We ran hybrid DFT (HSE06) on the (110) surface of YMoN3 in P21/m (6.0 Å film) and found that its theoretical direct gap E_g,dir is 2.699 eV.

We ran SevenNet-0 (machine-learned potential) on the Mg-Zr-Pt-Ag compound MgZrPtAg in #216 and found that its longitudinal acoustic velocity (polycrystalline average) is 3.979 km s⁻¹, its shear sound speed (polycrystalline) is 1.499 km s⁻¹ and its θ_D from elastic constants is 192.1 K.

When a 2D form of VSn₂S₄Se₂ in #12 (1 layer) is calculated with rev-vdW-DF2, the N(E) within ~0.2 eV of E_F is 0.507 states/eV per atom, the electron spin polarization in an energy window around E_F is 74.53 % and the max. atomic spin moment m_s is 0.979 μ_B.

When the Br_Se defect in ordered CdS₀.₅Se₀.₅ in #115 (1 in 8) is calculated with DFT (r2SCAN), the lattice constant a is 4.272 Å, the cell parameter along the c axis is 12.08 Å, the mean dopant-site bond length (CN = 4) is 2.882 Å and the per-atom volume change ΔV/V_0 is 1.878 %.

When CuMnBiSe3 in P21/m is calculated with PBEsol+DMFT (remark: not the ground state), the maximum dynamically screened moment of a d shell in the paramagnetic state is 4.758 μ_B and the max. d-shell μ_inst is 4.785 μ_B.

When a (001) slab of Ca-Zn-Sn compound CaZnSn in #62 (15.9 Å film) is calculated with AM05, the N(E) within ~0.2 eV of E_F is 0.223 states/eV per atom.

When the Cl_Te defect in lanthanum telluride (La₃Te₄) in #220 (1 in 16) is calculated with OFR2 (remark: doubtful: it includes the strain energy of another functional's geometry), the energy of substitution is -0.4 eV.

When PbB4O7 in Pmn21 is calculated with hybrid DFT (HSE06), the lattice constant a is 10.86 Å, the lattice parameter b is 4.456 Å and the cell parameter along the c axis is 4.244 Å. Experiment gives it a = 10.86, b = 4.463, c = 4.251 Å (293 K, diffraction, on the paper's own axes).